Simulation summary

Crystal & Space group & System & measured & Functional & Result \\
\hline
NiCuSn$_{8}$ & C222, no. 21 & - & - & r²SCAN & density of states within about 0.2 eV of the Fermi level 0.364 states/eV per atom \\
stannite Cu2MnSnS4 & I-42m & +1.5% uniaxial strain along [100] & unstrained Cu2MnSnS4 (I-42m): saturation moment per atom 0.5875 μB (in a saturating field, 1.4 K, vibrating-sample magnetometry) & GGA-PBE & magnetic moment 0.6 μB/atom \\